{"formula": "In4AlGaN6", "sg": "Pm", "case": "+2% uniaxial strain along [100]", "xc": "r2SCAN meta-GGA", "atomic volume [A^3/atom]": 14.0}
{"formula": "Sr2Sc3InO8", "sg": "Cm", "case": "+1.5% biaxial strain in the (100) plane", "xc": "HSE06 hybrid DFT", "atomic volume [A^3/atom]": 13.0}
{"formula": "AgNi4Sn", "sg": "F-43m", "xc": "PET-OMat-S (machine-learned potential)", "atomic volume [A^3/atom]": 13.5}
{"formula": "MnFe2In", "sg": "Fm-3m", "xc": "DFT (PBEsol)", "remark": "not the ground state", "atomic volume [A^3/atom]": 13.2}
{"formula": "ordered In0.2Ga0.8Sb0.6P0.4", "sg": "Imm2", "xc": "PET-MAD-S 1.6+D3(BJ) (machine-learned potential)", "atomic volume [A^3/atom]": 25.8}
{"formula": "WRu2", "sg": "P63/mmc", "xc": "DFT-LDA", "atomic volume [A^3/atom]": 13.8}
{"formula": "Ga4N2PAs", "sg": "I-42m", "xc": "PET-OMAD-S (machine-learned potential)", "atomic volume [A^3/atom]": 15.9}
{"formula": "BiSb3SeTe5", "sg": "Pm", "xc": "vdW-DF3-opt2", "atomic volume [A^3/atom]": 32.2}
{"formula": "MgNi3Ag2", "sg": "P-3m1", "xc": "PET-OMat-S (machine-learned potential)", "atomic volume [A^3/atom]": 14.0}
{"formula": "LuSc3S4F4", "sg": "I4mm", "case": "+2.25% biaxial strain in the (110) plane", "xc": "OFR2", "atomic volume [A^3/atom]": 14.2}
{"formula": "ZrTiFe2", "sg": "P4/mmm", "xc": "r2SCAN meta-GGA", "atomic volume [A^3/atom]": 14.2}
{"formula": "TaCuGe", "sg": "P4/nmm", "xc": "r²SCAN+SOC", "atomic volume [A^3/atom]": 14.6}
{"formula": "Pb3Sn2SeTe4", "sg": "R-3m", "case": "+0.8% biaxial strain in the (11-20) plane", "xc": "r2SCAN meta-GGA", "atomic volume [A^3/atom]": 33.1}
{"formula": "MgTi2C", "sg": "P63/mmc", "xc": "r²SCAN-L", "atomic volume [A^3/atom]": 15.3}
{"formula": "Nb2Te", "sg": "P4/nmm", "xc": "HSE06+D3(BJ)", "atomic volume [A^3/atom]": 19.6}
{"formula": "Cr3Si (trichromium silicide)", "sg": "Pm-3n", "experimental value": "volume 11.81 Å³/atom (diffraction)", "xc": "HSE12s+SOC", "atomic volume [A^3/atom]": 10.9}